We ran rVV10 on HfZrSe2Te2 (P-3m1) (remark: without LO-TO splitting) and found that its maximum zone-center phonon frequency (no LO-TO splitting) is 232 cm^-1.
When BeMgSn2As4 (I-42m) is calculated with DFT (r2SCAN) (remark: without LO-TO splitting), the maximum zone-center phonon frequency (no LO-TO splitting) is 485 cm^-1.
When tritin tetroxide (P21/c) (biaxially strained by +3.6% in the (100) plane, cell otherwise fixed) is calculated with r2SCAN+rVV10 (remark: without LO-TO splitting), the maximum zone-center phonon frequency (no LO-TO splitting) is 665 cm^-1. In experiments on Sn3O4 (monoclinic, P21/c), the highest zone-centre phonon is 700 cm⁻¹ (film, 295 K, Raman).
When MoAu5 (Cmmm) is calculated with hybrid DFT (HSE06) (remark: not the ground state; without LO-TO splitting), the maximum zone-center phonon frequency (no LO-TO splitting) is 166 cm^-1.
When Cu2Ge2STe3 (R3m) is calculated with MACE-MPA-0 (machine-learned potential) (remark: without LO-TO splitting), the maximum zone-center phonon frequency (no LO-TO splitting) is 185 cm^-1.
We ran DFT (PBEsol) on spinel MgV2O4 (Fd-3m) (remark: not the ground state; without LO-TO splitting) and found that its maximum zone-center phonon frequency (no LO-TO splitting) is 674 cm^-1.
We ran PET-OMat-S (machine-learned potential) on LaYCo (Immm) (-0.8% uniaxial deformation along [100]) (remark: without LO-TO splitting) and found that its maximum zone-center phonon frequency (no LO-TO splitting) is 174 cm^-1.
When Ba2AsPS6 (R3) is calculated with HSE06+D3(BJ) (remark: without LO-TO splitting), the maximum zone-center phonon frequency (no LO-TO splitting) is 639 cm^-1.